Calculated properties

According to GW (G0W0@PBE), AgAlS2 in P3m1 (-0.75% uniaxial strain along [0001]) has a computed energy gap of 2.8 eV. In the lab, unstrained AgAlS2 (chalcopyrite, I-42d) shows a band gap of 3.13 eV.
At the HSE06 level, ScGaAl2N4 in P-42m shows a computed energy gap of 4.4 eV.
At the HSE06@PBE level, ordered Mg₀.₅Hg₀.₅S in P-4m2 ((001)-plane biaxial strain: +2%) shows a computed energy gap of 2.1 eV.
According to HSE06, B3 AlSb (+3% uniaxial deformation along [001]) has a computed energy gap of 1.7 eV. As measured, unstrained AlSb (F-43m) has a band gap of 1.6 eV.
At the r2SCAN level, CdSc in Pm-3m (keeping the AgCd lattice) shows a computed energy gap of 0.0 eV.
According to PBEsol, Al₂MgO₄ spinel has a computed energy gap of 5.2 eV.
At the rSCAN level, Cu2O in Pn-3m (at 8 GPa) shows a computed energy gap of 0.9 eV. In the lab, Cu2O (Pn-3m) at ambient pressure shows a band gap of 2.1 eV (direct).
At the HSE06 level, cubic CdSe in F-43m (at 1 gigapascals) shows a computed energy gap of 1.3 eV. Measurements on CdSe (sphalerite, F-43m) at ambient pressure find a band gap of 1.7 eV (300 K, direct).
At the SCAN level, α-H₂Mg (+0.5% uniaxial deformation along [110]) shows a computed energy gap of 4.3 eV.
According to HSE06@PBE, ordered CdTe₀.₅S₀.₅ in Cm has a computed energy gap of 1.3 eV.
According to r2SCAN, Zn2SSe in P-6m2 has a computed energy gap of 0.3 eV.
According to HSE06@PBE, ClHSr in P4/nmm has a computed energy gap of 5.0 eV.